RbCsO in F-43m / PET-MAD-S 1.6 (machine-learned potential) (remark: without LO-TO splitting) / highest-frequency Γ mode without LO–TO splitting: 143 cm⁻¹
Al4InSb4P in Cm / PET-MAD-S 1.6+D3(BJ) (machine-learned potential) (remark: without LO-TO splitting) / highest-frequency Γ mode without LO–TO splitting: 391 cm⁻¹
Cd2HgSe3 in Cc, +0.75% biaxial strain in the (001) plane / Stillinger-Weber (force field) (remark: without LO-TO splitting) / highest-frequency Γ mode without LO–TO splitting: 248 cm⁻¹
VMgGe in P4/nmm, at 4 GPa / HSE06 (remark: without LO-TO splitting) / highest-frequency Γ mode without LO–TO splitting: 316 cm⁻¹
Ca2O2Cl3 in C2/m / PBEsol (remark: without LO-TO splitting) / highest-frequency Γ mode without LO–TO splitting: 1143 cm⁻¹
GaPt2Ti3 in P4/mmm / optB88-vdW (remark: without LO-TO splitting) / highest-frequency Γ mode without LO–TO splitting: 291 cm⁻¹
Zn2SSe in P-4m2 / PBEsol (remark: without LO-TO splitting) / highest-frequency Γ mode without LO–TO splitting: 315 cm⁻¹
BiScO3 in Cc, (100) in-plane biaxial strain of +3%, no out-of-plane cell relaxation / PBEsol (remark: without LO-TO splitting) / highest-frequency Γ mode without LO–TO splitting: 614 cm⁻¹
Ni2CuAl3 in Cmmm, at 5 GPa / HSE06 (remark: without LO-TO splitting) / highest-frequency Γ mode without LO–TO splitting: 356 cm⁻¹
Ga5InAs6 in P31m, [11-20] axis strained uniaxially by -3% / MACE-MPA-0 (machine-learned potential) (remark: without LO-TO splitting) / highest-frequency Γ mode without LO–TO splitting: 254 cm⁻¹
Li5NBr2 in Immm / HSE06 (remark: without LO-TO splitting) / highest-frequency Γ mode without LO–TO splitting: 657 cm⁻¹
1T-niobium ditelluride / r²SCAN+D3(BJ) (remark: without LO-TO splitting) / highest-frequency Γ mode without LO–TO splitting: 265 cm⁻¹ [measured: NbTe2 (monoclinic distorted 1T, C2/m): highest zone-centre phonon = 254.1 cm⁻¹ (Raman spectroscopy)]
Al3RuWTi in Amm2 / PBEsol (remark: without LO-TO splitting) / highest-frequency Γ mode without LO–TO splitting: 392 cm⁻¹
CaZnGa2Al in I-4m2, +3% biaxial strain in the (001) plane / PBEsol (remark: without LO-TO splitting) / highest-frequency Γ mode without LO–TO splitting: 264 cm⁻¹
BaRh2Si in R-3m / MACE-MPA-0 (machine-learned potential) (remark: without LO-TO splitting) / highest-frequency Γ mode without LO–TO splitting: 303 cm⁻¹
AgBa2NaBr6 in R3 / PBEsol (remark: without LO-TO splitting) / highest-frequency Γ mode without LO–TO splitting: 162 cm⁻¹